First-principles data

crystal	symmetry	case	functional	computed band gap [eV]	measured
brannerite cadmium metavanadate	-	-	HSE06	3.69	-
CsYHgTe3	Cmcm	-	HSE06	1.74	-
Ba₄NaB₁₀O₁₈ClF₂	P2₁/c	-	DD-r2SCANH with spin-orbit coupling	8.63	-
chalcopyrite cadmium germanium phosphide	I-42d	-	DD-r2SCANH with spin-orbit coupling	1.70	band gap = 1.8 eV
silver gallium selenide (AgGa₅Se₈)	P-42m	-	HSE06	1.48	-
BaCr2O4	Pmmn	-	HSE06	3.78	-
barium calcium uranium oxide (Ba₂CaUO₆)	P2₁/c	-	HSE06	4.13	-
ZrCuSiAs-type ZnLaAsO	P4/nmm	-	HSE06	1.31	band gap = 1.5 eV (tetragonal ZrCuSiAs-type, quoted from earlier work)
C₆Te₂F₁₂	P2₁/c	-	HSE06	2.99	-
lead bismuth sulfide (Pb₅Bi₂S₈)	Cmcm	-	G0W0 with spin-orbit coupling	0.54	-
cobalt gallium germanide (Co₃Ga₂Ge)	Cmmm	spin-unpolarized	r2SCAN	0.00	-
CaTeO4	Pbcn	start: r²SCAN	GW (G₀W₀@r2SCAN)	5.43	-
potassium niobium sulfide (KNb₁₂S₁₆)	P-3	spin-unpolarized	r2SCAN	0.00	-
Zr2CoGe2	C2/m	-	r2SCAN	0.00	-
PbTi8O3(CO3)15	P1	-	r2SCANh	3.02	-
hafnium oxide (Hf₃O)	R-3c	-	r2SCAN+rVV10	0.00	-